First-principles data

SOGGA run on Ca2Mg3Au2Ga (space group Cm, no. 8) finished: density of states within about 0.2 eV of the Fermi level = 0.490 states/eV per atom
GGA-PBEsol run on Ca4AgCuN2 (space group Amm2, no. 38), (010) surface plane, 8.8 Å film (remark: doubtful) finished: work function = 3.0 eV
r²SCAN run on BeSnPAs (space group I212121), Ge substituting for Sn, 1 in 8 finished: lattice constant a = 5.485 Å, lattice constant b = 5.489 Å, lattice constant c = 11.02 Å, mean distance from the doped site to its 4 nearest neighbours = 2.423 Å, change in volume per atom = -1.448 %
MS0 run on Ba3Hf3AsP5 (space group Cm) finished: density of states within about 0.4 eV of the Fermi level = 0.144 states/eV per atom
TM run on ScWN3 (space group P21/m, no. 11), (010) surface plane, 3.5 Å film (remark: doubtful: it includes the strain energy of another functional's geometry) finished: surface energy = 1.3 J/m²
r²SCAN run on Ba2P (space group Fd-3m, no. 227), (001) surface plane, 6.6 Å film finished: work function = 2.3 eV
PET-OMat-S (machine-learned potential) run on ordered Sc2Te0.25Se0.75 (space group Amm2, no. 38) finished: formation energy = -0.9 eV per atom
HISS run on Sc2ZrGa2, (101) film, about 12 Å thick (on the ordered crystal's own axes) finished: work function = 3.5 eV
HSE run on AgCrP2S6 (space group P2/c) (remark: not the ground state) finished: theoretical band gap = 2.1 eV [measured: optical gap = 1.32 eV (300 K, absorption onset from transmission and reflection)]
optB88-vdW run on V3B3C (space group Cmcm), (001) surface, 7.4 Å film finished: work function = 4.8 eV
r²SCAN run on TaMo2Si6 (space group C2/m), (100) surface, 5.9 Å film finished: surface energy = 2.3 J/m²
DD-r2SCANH run on MgZn2S3 (space group Pmn21), P substituting for S (next to 1 Mg and 3 Zn), 1 in 12 (remark: doubtful) finished: net spin moment of the cell = 0.500 μB, largest spin moment on one atom = 0.139 μB